First-principles data

Mn₅O₈ (space group Pmn2₁) / r2SCAN+U / volume: 10.6 Å³ per atom [expt.: Mn5O8 (C2/m): volume = 10.42 Å³/atom (diffraction)]
MnCdZn₁₄Ge₁₆As₂₄P₈ (space group P1) / r2SCAN meta-GGA / formation energy: -0.23 eV per atom